Calculated properties

CuMg4O5 in I4/mmm, (110)-oriented surface by r2SCAN → vacuum work function 3.62 eV
Hf2N4Zr in Cmcm by strained cells' levels (r²SCAN, without spin-orbit coupling) → deformation potential constant E_1 for electrons 5.3 eV
DyNi4Si in Cmmm, (110)-oriented surface, nonmagnetic calculation by r2SCAN → specific surface energy 1.99 J/m²
rocksalt BaSe in Fm-3m by r2SCAN → TD-DFT optical penetration depth δ_p at λ = 30.4 nm 98.1 nm, TD-DFT optical penetration depth δ_p at λ = 58.4 nm 9.0 nm, TDDFT reflectance at 30.4 nm 0.37 %, TDDFT reflectance at 58.4 nm 8.7 %
Ag6Cd in R-3, (21-31) surface by r2SCAN → specific surface energy 0.89 J/m²
Ca3Cu2O5 in Immm by r²SCAN+U → cell volume per atom 12.1 A^3/atom
Cu2Se3SiTeZn in Cm by phonons at Γ and the response to a field (r²SCAN) → ε_static as supplied to AMSET 11.4, effective PO phonon energy ħω_PO 27 meV
AgBa6O2 in C2/m, (111)-oriented surface by r2SCAN → vacuum work function 2.41 eV
Tl2SnS3 in Cmcm by HSE06 → net spin moment 0.00 μB/atom
murdochite-type MnNi6O8 in Fm-3m by r²SCAN+U, with HSE06's ε∞ → total (electronic + ionic) dielectric constant 10.6
AlCoFe6 in R-3m by Meep, on r²SCAN → wire-grid polarizer extinction ratio at 365 nm 31.0 dB, wire grid polarizer transmission (365 nm) 66 %
LiBr·H2O in Cmcm by r2SCAN → cell volume per atom 12.7 A^3/atom; vs experimental value: volume 12.80 Å³/atom (diffraction)
PdPrSn in Pnma by r2SCAN → ΔE_f -0.96 eV/atom
Ta3Sn in Pm-3n by r2SCAN → cell volume per atom 18.5 A^3/atom; vs experimental value: volume 18.36 Å³/atom (diffraction)
SrGa2Ge2O8 in P21/c by MPB, on r²SCAN with the gap of HSE06 → shortest wavelength with anomalous dispersion in a waveguide 698 nm
CoRu5Sc6 in Immm, gap: HSE06 by an index that was given by hand (remark: with an index that was given by hand) → two-pitch best-focus delta of the mask 6.7 nm, thickness for OD 3 at 193 nm 40 nm, photomask dense-line image contrast 93.5 %, film n at 193 nm 2.00, k_film(193 nm) 2.64